Computed values

| Formula | Space group | System | Theory | Remark | Result | measured |
|---|---|---|---|---|---|---|
| La2Y3LuO9 | Cm | -2% biaxial strain in the (100) plane | DFT-PBE | doubtful | hole mass (harmonic mean over directions) 5.047 m_e | - |
| Cd2AsI | R3m, No. 160 | - | PBE+D3(BJ) | - | density 5.376 g/cm³; mean distance to the nearest neighbour 2.677 Å; lattice constant a 4.502 Å; lattice constant c 22.53 Å; mean distance from the I site to its 4 nearest neighbours 3.106 Å | - |
| ZrNbSn2O6 | P4/mmm, No. 123 | - | DFT-PBEsol | - | calculated band gap 0.00 eV | - |
| ordered Ga0.5Al0.5Sb | P3m1, No. 156 | uniaxial [1-100] strain of +1.5%, laterally clamped | DFT (LDA) | - | mean distance to the nearest neighbour 2.644 Å; shortest distance from Al to its first shell of neighbours 2.650 Å; longest distance from Al to its first shell of neighbours 2.673 Å | - |
| NaMnZrO4 | Imma | - | PBE+U | - | largest spin moment on one atom 3.880 μB | - |
| TaSi5Ge6 | P-4m2, No. 115 | - | vdW-DF | - | density of states within about 0.4 eV of the Fermi level 0.311 states/eV per atom | - |
| TaScO4 | Cmc2_1, No. 36 | - | DFT-PBEsol | - | calculated band gap 3.46 eV | - |
| Ni3Co3FeMn | P-4m2, No. 115 | ε_biax = -1% in the (001) plane | DFT-PBE | - | volume 11.1 Å³/atom | - |
| TaGeSi | Fdd2, No. 43 | ε_[100] = +1.5%, uniaxial | DFT-PBEsol | - | volume 15.3 Å³/atom | - |
| YInAl2O6 | P-3m1 | on the lattice of ScInAl2O6 | GW (G₀W₀@PBE) | - | calculated smallest direct gap 5.355 eV | - |
| Ga4Al2N3As3 | P3m1 | - | BLYP | - | calculated band gap 0.00 eV | - |
| GeSn2C2 | R3m, No. 160 | - | rev-vdW-DF2 | - | formation energy 0.65 eV/atom | - |
| Pb3Mg3Sb2WO14 | P321, No. 150 | - | DFT-PBE | - | density 6.102 g/cm³; mean distance to the nearest neighbour 1.975 Å; lattice constant a 8.917 Å; lattice constant c 5.319 Å; mean distance from the Mg site to its 4 nearest neighbours 1.986 Å | - |
| PbPTe3 | - | atomically thin sheet | DFT (r2SCAN) | - | electron affinity 4.04 eV | - |
| MgZnO2 | R-3m | - | PBE+D3(BJ) | - | bulk modulus 156 GPa | - |
| Sn5SSe2Te2 | Imm2 | on the lattice of Ge5SSe2Te2 | TPSS | - | density of states within about 0.2 eV of the Fermi level 0.145 states/eV per atom | - |
| WMoSeTe3 | Pm | - | PBE+D3(BJ) | - | volume 23.3 Å³/atom | - |
| α-Sn2P2O7 | - | - | DFT-PBEsol | - | volume 15.1 Å³/atom | Sn2P2O7 (P-1): volume = 15.01 Å³/atom (93 K, diffraction) |
| Cd2SSe | P3m1 | +2.4% biaxial strain in the (10-10) plane | DFT-PBE | - | lattice constant c 28.69 Å; density 4.881 g/cm³; mean distance to the nearest neighbour 2.622 Å; shortest distance from Cd to its first shell of neighbours 2.600 Å; longest distance from Cd to its first shell of neighbours 2.723 Å; strain normal to the (10-10) plane -2.453 % | - |
| ordered Ba0.5Ca0.5Al4 | Cmmm, No. 65 | using the BaSrAl8 cell parameters | DFT-PBE | - | mean distance to the nearest neighbour 2.828 Å; mean distance from the Ca site to its 16 nearest neighbours 3.534 Å | - |
| InY3N4 | R-3m, No. 166 | ε_[0001] = -0.8%, uniaxial | DFT (r2SCAN) | - | volume 14.1 Å³/atom | - |
| VBiO4 | P4/nbm, No. 125 | uniaxial [100] strain of +2.4%, laterally clamped | B3LYP | - | calculated band gap 2.75 eV | - |
| ordered Ge0.5Si0.5S2 | I-4, No. 82 | uniaxial [001] strain of +3%, laterally clamped | PET-OMat-S (machine-learned potential) | - | energy relative to the unstrained cell 2.595 meV/atom; uniaxial stress, positive in tension 1.122 GPa | - |
| NiO2 | P63/mmc | - | vdW-DF2 | - | volume 11.5 Å³/atom | - |
| WCl6 | Im-3m, No. 229 | ε_biax = +0.5% in the (001) plane | DFT (LDA) | - | volume 31.5 Å³/atom | unstrained WCl6 (R-3): volume = 25.50 Å³/atom (diffraction) |
| 2H-WSe2 | P6_3/mmc, No. 194 | - | rev-vdW-DF2 | without LO-TO splitting | highest zone-center phonon 300 cm-1 | highest zone-centre phonon = 310 cm⁻¹ (resonant Raman scattering) |
| SnZnN2 | P2_1/c, No. 14 | - | DFT (r2SCAN) | - | electron effective mass 0.07 m_e | - |
| NbTaLi2O6 | R-3, No. 148 | ε_[0001] = -1.2%, uniaxial | HSE06@PBE | - | calculated smallest direct gap 4.917 eV | - |
| Sn2Ni2ZrHf | R3m, No. 160 | ε_biax = +1.5% in the (11-20) plane | DFT-PBE | - | lattice constant c 21.56 Å; density 8.819 g/cm³; mean distance to the nearest neighbour 2.655 Å; shortest distance from Sn to its first shell of neighbours 2.657 Å; longest distance from Sn to its first shell of neighbours 2.711 Å; strain normal to the (11-20) plane -1.010 % | - |
| Pd2GeSi | Pmn21 | +0.75% biaxial strain in the (001) plane | DFT (r2SCAN) | - | density of states within about 0.2 eV of the Fermi level 0.231 states/eV per atom; energy relative to the unstrained cell 1.006 meV/atom; mean in-plane stress, positive in tension 1.499 GPa | - |
| lanarkite-type MoPb2O5 | - | ε_[010] = -1%, uniaxial | DFT-PBE | doubtful | electron effective mass 1.18 m_e | - |
| Ni3Pt3GeSi5 | Pm, No. 6 | - | SevenNet-0 (machine-learned potential) | - | volume 14.0 Å³/atom | - |